According to r²SCAN, Er$_{3}$Pd$_{2}$CuIn$_{3}$ (P$\bar{6}$2m) has a modulus of elasticity in shear of 44 GPa and a Young's modulus (Y) of 113 GPa.
At the r²SCAN level, Y16Bi15WO48 (R3) shows a density ρ of 7.39 g/cm^3, an E$_{hull}$ (compound itself excluded from the hull) of 133 meV per atom and an E$_{coh}$ of 5.57 eV/atom.
According to r²SCAN, the (010) surface of Cu2GaTe3 (Cc) (remark: on (010), next to Ga and Te) has a dissociative adsorption barrier of gas-phase H$_{2}$ (r2SCAN) of 1.127 eV, a dissociative chemisorption energy of H$_{2}$ with fragments on neighbouring sites at the r²SCAN level of 0.42 eV and a r2SCAN transition-state energy for H$_{2}$ dissociation of 1.13 eV.
At the RPBE level, the (010) surface of Zr3GaN (Cmcm) (slab: large) shows an E$_{ad}$ of H using RPBE of -0.992 eV.
According to r2SCAN+rVV10, the (100) surface of MgCu2-type ScAl$_{2}$ has a surface energy per unit area of 1.70 J/m^2.
According to r2SCAN+rVV10, cubic BaZrO$_{3}$ has a volume of 14.8 A^3/atom. As measured, it has a volume of 14.73 Å³/atom (diffraction).
At the HSE level, orthorhombic antiperovskite Ba$_{3}$SiO shows a calculated band gap of 0.69 eV. In the lab, it shows a band gap of 0.62 eV (orthorhombic inverse perovskite, ceramic, 300 K, diffuse reflectance).
At the r²SCAN level, NaMgP (P4/nmm) (elements: metals) shows a ΔE for the lowest-energy site swap of two unlike atoms of 1.64 eV.
According to DD-r2SCANH with spin-orbit coupling, WZ InP has a calculated band gap of 1.63 eV. Experiment gives InP (P63mc) a band gap of 1.42 eV (nanostructure, 300 K, photoluminescence).
According to HSE, Sr2SiTe2Se2 (P21/m) has a calculated lowest direct bandgap of 1.98 eV.
At the r²SCAN level, KLi2BO3 (Pmmn) shows an E$_{form}$ of -2.31 eV/atom.
According to r²SCAN, Fe$_{6}$CoIn (P4/mmm) has an elongation of the Wulff shape of 1, a Wulff shape flatness of 1.131, a Wulff area fraction of the main facet family of 25 %, a Wulff-averaged surface energy of 2.02 J/m^2, an E$_{f}$ of a 5 nm nanoparticle of 0.225 eV/atom and a degree of sphericity of the equilibrium crystal habit of 0.96.
At the r2SCAN+rVV10 level, Ca$_{3}$AsP (P2$_{1}$/c) shows an elongation of the Wulff shape of 1.165, a Wulff shape flatness of 1.1, a Wulff area fraction of the main facet family of 28 %, a Wulff-averaged surface energy of 0.79 J/m^2, an E$_{f}$ of a 5 nm nanoparticle of -1.154 eV/atom and a degree of sphericity of the equilibrium crystal habit of 0.94.
At the r²SCAN level, BaGaN (Cmcm) shows a density ρ of 5.38 g/cm^3, an E$_{hull}$ (compound itself excluded from the hull) of 40 meV per atom, an E$_{coh}$ of 3.85 eV/atom and a total DOS at the Fermi energy of 0.23 per eV per atom.
At the r²SCAN level, a neutral vacant Zn site in Zn$_{2}$HfO$_{4}$ (C2/m) (Zn-rich regime) shows a ΔE$_{f}$ of 6.04 eV.
At the r2SCAN+rVV10 level, the (110) surface of CaGdMg$_{2}$ (Fm$\bar{3}$m) shows a surface energy per unit area of 0.86 J/m^2.